Calculated properties

compound, space group, case, method, remark, result, observed
Sc3GeSe2, #71, -, DFT (r2SCAN), -, "intermediate principal plasma energy normalized to the largest 0.91; total solar absorptance of a smooth, flat surface 59 %; daylight transmittance at a film thickness of 10 nm 38 %; Q_LSP (−ε′/ε″) at 633 nm 0.00; R at 633 nm 38 %; reflectance difference between polarizations at 633 nm 3 points", -
LiCuB3N3I2, #3, -, "r2SCAN+rVV10 with independent particles and HSE06's gap, at 589 nm", -, double refraction at 589 nm (if that is longer than the direct-gap wavelength) 0.131; refractive index at 589 nm (for photon energies below the direct gap) 2.00, -
silver bismuth sulphide (AgBiS2), #166, wavelength: 248, "HSE06 with independent particles, at long wavelengths", -, independent-particle refractive index n(λ → ∞) from the HSE06 band structure 3.54; Δn(ω→0) (IPA on HSE06 bands) 0.175, -
lithium niobite (LiNbO2), #194, -, hybrid DFT (HSE06), -, computed minimum direct energy gap 2.44 eV; computed E_gap with SO coupling 2.38 eV; calculated density 5.81 g/cm3; formation energy ΔE_cp relative to the most competing phases -118 meV/atom, -
HfZr2O3, #189, temperature: 300, Boltzmann equation in the hybrid HSE06, -, mean frequency-normalised phonon linewidth at 300 K from HSE06 Boltzmann transport 0.49 %; wave-like tunneling fraction of κ_L at 300 K from the Boltzmann transport equation with HSE06 1.15 %, -
Pb3Mn2V2SiO12, #142, -, r2SCAN+U, -, formation enthalpy -2.19 eV/atom, -
Ni11GaGe6O24, P-3m1, "double counting: following, bands: r2scan, kelvin: 600, wavelength: 5000", "r2SCAN+DMFT at 600 K with no U on the anions, paramagnetic", -, "lowest plasmon energy (DMFT, best-conducting or mean polarization) 1.08 eV", -
ordered MgSe0.5S0.5, #166, -, DFT (r2SCAN), -, incompressibility 72 GPa, -
NbTe5(021) slab, #63, -, r2SCAN+rVV10, -, E_surf 0.26 J m-2, -
Ca2(BO3)Cl, #14, -, DFT (r2SCAN), -, ω_max(Γ) without LO-TO splitting 1347 1/cm; intensity of the strongest IR band in the 770–1250 cm⁻¹ region relative to the total IR intensity at all frequencies 26 %; IR intensity of the strongest mode between 770 and 1250 cm⁻¹ 1148 km/mol per formula unit; integrated infrared intensity per unit volume over the 770–1250 cm⁻¹ region 11.06 km/mol per Å³; position of the strongest infrared absorption line in the range 770 to 1250 cm⁻¹ 1200 1/cm, -
ordered In0.2Al0.8As, #4, -, hybrid DFT (HSE06), -, computed E_gap 2.24 eV, -
Co5Be3GeSi, #129, -, DFT (r2SCAN), the magnetic order is undecided, net magnetization 0.01 Bohr magnetons per atom, -
Cu5NiGa2S8, #44, -, DFT (r2SCAN), -, G 25 GPa; Young modulus 66 GPa, -
LiTaO2, #194, -, TASK, -, "computed E_g,dir^TASK − E_g,fund^TASK 0.00 eV", -
Cs5SiAs3, #189, -, DFT (r2SCAN), -, atomic volume 47.4 Å³/atom, Cs5SiAs3 (Pnma): volume = 38.42 Å³/atom (diffraction)
Ag3SF2, #71, -, DFT (r2SCAN), -, "r2SCAN plasma frequency 2.96 eV; ρ(300 K) for 8 nm × 8 nm wire from r2SCAN 31.6 μΩ-cm; phonon contribution to the resistivity at 77 K (Ziman formula, r2SCAN meta-GGA) 14.83 μΩ-cm; r2SCAN Drude scattering time τ at 300 K 7.3 fs; temperature coefficient of resistivity (TCR) due to electron-phonon scattering at 300 K, calculated with r2SCAN 0.351 % per K; ratio of the resistivity along the least conductive direction to that along the most conductive 26.51", -